Computed values

1. InScO3 (P63/mmc): PW91 V/N 13 Å³ per atom
2. Hf2ZrTiO8 (R3m): r²SCAN+D3(BJ)-ATM V/N 10 Å³ per atom
3. fluorite-type CoSi2 (Fm-3m): DFT (PBEsol) V/N 13 Å³ per atom; vs observed: volume = 12.87 Å³/atom (diffraction)
4. Ni3Al (Fm-3m): DFT (PBE) V/N 11 Å³ per atom